Crystal & Symmetry & System & Functional & Remark & Result & lab value \\
\hline
Cu$_{2}$AuBi & F$\bar{4}$3m & - & DFT (PBEsol) & - & mass density 12.66 g/cm3; mean nearest-neighbor separation 2.831 Å; cell parameter a 6.539 Å; mean distance between the bismuth site and the 8 closest atoms 2.831 Å & - \\
Ru$_{2}$FeNi & C2/m & -2.4% (001) biaxial strain & DFT (PBE) & - & density of states within about 0.2 eV of the Fermi energy 1.105 states/eV per atom; mean Fermi speed 3.602 10⁵ m/s; spin polarisation of the electronic states near the Fermi level 2.74 %; maximum site-projected spin moment 1.982 Bohr magnetons & - \\
Cd2STe & R-3m & - & DFT (PBE) & - & density of states within about 0.2 eV of the Fermi energy 0.244 states/eV per atom; mean Fermi speed 5.241 10⁵ m/s & - \\
monoclinic Cd4SSeTe2 & Pm, #6 & - & DFT-LDA & - & density of states within about 0.2 eV of the Fermi energy 0.259 states/eV per atom & - \\
Hf$_{4}$WSi$_{5}$ & R$\bar{3}$m & - & DFT (PBE) & - & formation enthalpy -0.35 eV/atom & - \\
MnFe$_{2}$Co$_{4}$Ni$_{5}$ & Pmmm & - & PET-OMat-S (machine-learned potential) & - & atomic volume 11.1 Å³ per atom & - \\
TiMoN & I4$_{1}$md & ε = +2.4% along [100], all other strain components zero & DFT (PBE) & - & calculated band gap 0.00 eV & - \\
Ti$_{2}$GaAl & Cmmm & +1.5% axial strain in the [010] direction & PET-OMat-S (machine-learned potential) & without LO-TO splitting & top zone-centre optical mode 316 cm-1 & - \\
Mg$_{4}$ZrN$_{4}$ & P$\bar{4}$3m & +0.5% (001) biaxial strain & DFT (PBE) & - & lowest optical-branch frequency at the BZ center (negative for an imaginary mode) 201.2 cm-1; direction-averaged optical dielectric constant 5.860 & - \\
sphalerite (ZnS) & - & -1.2% (001) biaxial strain & revPBE & - & hole eff. mass (directional harmonic avg.) 0.382 m0 & unstrained ZnS (zincblende, F-43m): hole mass 0.59 m_e (300 K) \\
HfZrTiN$_{3}$ & P3m1 & +2.4% (0001) biaxial strain & PET-MAD-S 1.6 (machine-learned potential) & - & total energy per atom referenced to zero strain 14.83 meV per atom; mean biaxial stress (tension positive) 8.791 GPa & - \\
Sn$_{2}$SSe & Pmm2 & -1.5% axial strain in the [010] direction & r2SCAN+rVV10 & - & calculated band gap 0.00 eV & - \\
Ag$_{8}$SnSe$_{6}$ & Pmn2$_{1}$ & - & DFT (PBE) & - & atomic volume 24.1 Å³ per atom & volume 22.80 Å³/atom (diffraction) \\
CrTaNb4N6 & P3m1 & - & MACE-MPA-0 (machine-learned potential) & without LO-TO splitting & top zone-centre optical mode 567 cm-1 & - \\
ScSbSe$_{2}$Te & R3m & - & PBE+D3(BJ) & - & calculated minimum vertical band gap 0.675 eV & - \\
Zn$_{2}$Ge$_{2}$AsP$_{3}$ & C2 & - & SCAN & - & hole eff. mass (directional harmonic avg.) 0.203 m0 & - \\
CrTaN$_{2}$ & Cm & - & HSE03 & not the ground state & maximum site-projected spin moment 2.690 Bohr magnetons & - \\
ReMn$_{5}$Pt$_{2}$ & Amm2 & -2.4% axial strain in the [001] direction & MACE-MPA-0 (machine-learned potential) & - & total energy per atom referenced to zero strain 5.118 meV per atom; applied uniaxial stress (σ > 0 for tension) -5.045 GPa & - \\
Hf$_{2}$Ti$_{3}$N$_{5}$ & R$\bar{3}$m & +2% (0001) biaxial strain & PW91 & - & density of states within about 0.2 eV of the Fermi energy 0.403 states/eV per atom & - \\
Li2CdZnF6 & R3 & +2.4% uniaxial strain along [11-20] & SevenNet-0 (machine-learned potential) & - & atomic volume 11.9 Å³ per atom & - \\
2H-WSe$_{2}$ & - & ε$_{biax}$ = +3% in the (0001) plane, all other strains zero & DFT-LDA & - & lowest optical-branch frequency at the BZ center (negative for an imaginary mode) 21.22 cm-1 & - \\
HfZrO$_{4}$ & P$\bar{4}$m2 & +2.25% shear deformation between [001] and [110] & DFT (PBEsol) & - & total (electronic + ionic) dielectric constant 52.5 & Hf0.5Zr0.5O2 (orthorhombic Pca2_1 (ferroelectric), Pca21): static permittivity 32 (film, 10 nm, 300 K, capacitance-electric field measurement) \\
ScInAl$_{2}$N$_{4}$ & I$\bar{4}$ & -1% (001) biaxial strain & PET-OMAD-S (machine-learned potential) & - & total energy per atom referenced to zero strain 1.434 meV per atom; mean biaxial stress (tension positive) -1.842 GPa & - \\
GaAl$_{3}$N$_{4}$ & Cm & cell parameters taken from InAl$_{3}$N$_{4}$ & DFT (PBE) & - & mean nearest-neighbor separation 1.962 Å; mean distance between the gallium site and the 4 closest atoms 2.016 Å & - \\